Compound, Space group, System, Functional, Remark, Result, experiment
Pt2IrY3Mg3, "P31m, No. 157", "neutral Pt antisite on the Mg site, supercell of 27 atoms", v2-sregTM, -, density of electronic states g(E) within roughly 0.4 eV on either side of the Fermi level 0.620 states/eV per atom, -
SnSi2Ge3, P21, "neutral Sn-on-Ge antisite (next to 1 Si and 3 Sn), 24-atom cell, from the pure elements", SCAN, doubtful: it includes the strain energy of another functional's geometry, formation enthalpy 0.57 eV, -
AuCaBa3, "R-3m, No. 166", "Hf substitutional on Ca, sublattice concentration 1/7", HSE, -, density of electronic states g(E) within roughly 0.4 eV on either side of the Fermi level 1.175 states/eV per atom, -
CrPO5, -, "S substituting for P in a sheet, 1 in 4", HSE12s, -, WF 6.45 eV, -
Ga3InN2As2(11-20) slab, "R3m, No. 160", slab thickness = 3.6 Å, GGA-PBEsol, -, calculated energy gap 1.65 eV, -
ordered W0.5Mo0.5S2, -, "neutral Mo vacancy defect in a sheet, supercell of 24 atoms", DFT-LDA, -, ionization energy 5.90 eV, -
Cu2Te2O5Cl2, "P-4, No. 81", -, r²SCAN, not the ground state, largest atomic spin magnetic moment 0.659 μ_B, "ordered moment 0.88 μB (single crystal, for Cu, 2 K, single-crystal neutron diffraction with polarimetry)"
InAl2N3, Cc, "(010) surface, 14.6 Å film", HSE, -, E_surf 1.98 J/m2, -